DFT results

At the r2SCAN+rVV10 level, GeMo2O7 in P21/c, no. 14 shows a volume per atom of 11 Å3/atom. According to DFT-r2SCAN, Ba2MnAlN3 in P-1, no. 2 has a volume per atom of 18 Å3/atom. According to r2SCAN+rVV10, Mg2Cr2S5 in Pmm2, no. 25 has a volume per atom of 18 Å3/atom. According to DFT-r2SCAN, Ta4Co8CuAl3 in Pm-3m has a volume per atom of 13 Å3/atom. According to r2SCAN+rVV10, SiP2N4S in P21/c, no. 14 has a volume per atom of 13 Å3/atom. According to r2SCAN+U, CuMg4O5 in I4/m, no. 87 has a volume per atom of 9 Å3/atom. At the DFT-PBEsol level, BaSn2 in P-3m1, no. 164 shows a volume per atom of 34 Å3/atom. As measured, it has a volume of 34.65 Å³/atom (293 K, diffraction). At the DFT-r2SCAN level, Ba3CS in C2/m, no. 12 shows a volume per atom of 41 Å3/atom. At the r2SCANh level, Li2FeO3 in C2/m, no. 12 shows a volume per atom of 8 Å3/atom. According to DFT-r2SCAN, Sn5Ge4 in C2/m, no. 12 has a volume per atom of 30 Å3/atom. At the DFT-r2SCAN level, Sc2Ge5 in P-4m2, no. 115 shows a volume per atom of 19 Å3/atom. At the DFT-r2SCAN level, Zn2N in R-3m, no. 166 shows a volume per atom of 13 Å3/atom. At the r2SCAN+rVV10 level, NaCl-type strontium monotelluride shows a volume per atom of 37 Å3/atom. At the DFT-r2SCAN level, Y2ScBi2Te in P63/mmc, no. 194 shows a volume per atom of 30 Å3/atom. At the r2SCAN+rVV10 level, Hg4SiO4 in C2/c, no. 15 shows a volume per atom of 16 Å3/atom. At the DFT-r2SCAN level, Ca2CuZnGeAs in P-6m2, no. 187 shows a volume per atom of 21 Å3/atom. At the DFT-r2SCAN level, LaCu2Au4 in Pnma, no. 62 shows a volume per atom of 18 Å3/atom. According to DFT-r2SCAN, CsCl-type RuSi in Pm-3m has a volume per atom of 12 Å3/atom. At the r2SCAN+rVV10 level, Y2TiO7 in C2/m, no. 12 shows a volume per atom of 13 Å3/atom. At the DFT-r2SCAN level, Pt3AlO2 in P-3m1, no. 164 shows a volume per atom of 12 Å3/atom. According to DFT-r2SCAN, AgNbO2(O2) in Pc has a volume per atom of 12 Å3/atom. According to DFT-r2SCAN, TaMn4Al4Si6 in I4/mmm, no. 139 has a volume per atom of 12 Å3/atom. According to r2SCAN+U, LiCrTc2O6 in R3 has a volume per atom of 10 Å3/atom. At the DFT-r2SCAN level, ZrTa2Ge3 in Pbam, no. 55 shows a volume per atom of 18 Å3/atom. At the r2SCAN+U level, Cu2ZnMnIn2O6 in Pm, no. 6 shows a volume per atom of 13 Å3/atom. At the r2SCAN+rVV10 level, Li2IrPtCdAl3 in Pmm2 shows a volume per atom of 14 Å3/atom. At the r2SCAN+rVV10 level, tungsten triselenide in P2, no. 3 shows a volume per atom of 24 Å3/atom. At the DFT-r2SCAN level, Cs(O2)2Cl in Cm, no. 8 shows a volume per atom of 23 Å3/atom. In experiments on Cs(O2)2Cl (F-43m), the volume is 21.01 Å³/atom (diffraction). According to DFT-r2SCAN, PdSi3 in P63/mmc has a volume per atom of 16 Å3/atom. According to DFT-r2SCAN, SrCa2LaNiFeNb2O12 in Cc, no. 9 has a volume per atom of 12 Å3/atom. At the DFT-r2SCAN level, LiReO4 in C2/m shows a volume per atom of 14 Å3/atom. Experiment gives LiReO4 (P-1) a volume of 14.47 Å³/atom (diffraction). At the DFT-PBEsol level, Zr9CoPd9Pb8Bi in Imm2 shows a volume per atom of 21 Å3/atom.